DFT results

* orthorhombic ZrTi₂MoSi₈ [No. 21]: r2SCAN meta-GGA (remark: doubtful: it includes the strain energy of another functional's geometry) E_f -0.47 eV per atom
* zinc-blende InP [No. 216]: r2SCAN meta-GGA E_f -0.37 eV per atom [observed: formation enthalpy = -75 kJ/mol (298 K, thermochemical tables)]
* Sn2GeSi5 [P3m1]: r2SCAN meta-GGA (remark: doubtful: it includes the strain energy of another functional's geometry) E_f 0.15 eV per atom
* hexagonal AuGaTe₂ [No. 187]: PBE+D3(BJ) E_f 0.10 eV per atom
* cubic MnFePd₆ [No. 225]: DFT (PBEsol) E_f -0.14 eV per atom
* La2TiRuO6 [P4/mmm]: SevenNet-0 (machine-learned potential) E_f -2.66 eV per atom
* tetragonal PtCoAl₄ [No. 97]: r2SCAN meta-GGA (remark: doubtful: it includes the strain energy of another functional's geometry) E_f -0.51 eV per atom
* rhombohedral ordered Mg₀.₅Zn₀.₅Se [No. 166]: DFT (PBE) E_f -0.80 eV per atom
* Ga3AlN4 [Amm2]: DFT (PBE) (remark: doubtful: it includes the strain energy of another functional's geometry) E_f -0.71 eV per atom
* hexagonal Ba₂AgAuSb₂ [No. 187]: DFT (PBE) (remark: doubtful: it includes the strain energy of another functional's geometry) E_f -0.83 eV per atom
* trigonal InGaSeTe [No. 156]: PBE+D3(BJ) E_f -0.37 eV per atom
* cubic MoIr [No. 221]: DFT (PBEsol) E_f 0.34 eV per atom
* hexagonal ScCo₃P₂ [No. 191]: r2SCAN meta-GGA (remark: doubtful: it includes the strain energy of another functional's geometry) E_f -0.71 eV per atom
* tetragonal Hf₁₀NiBi₅ [No. 97]: DFT (PBE) E_f -0.14 eV per atom
* orthorhombic Cd₂ZnS₂Se [No. 44]: rSCAN (remark: doubtful: it includes the strain energy of another functional's geometry) E_f -0.84 eV per atom
* cubic ordered Ga₀.₅Al₀.₅Ru [No. 225]: r2SCAN meta-GGA E_f -0.52 eV per atom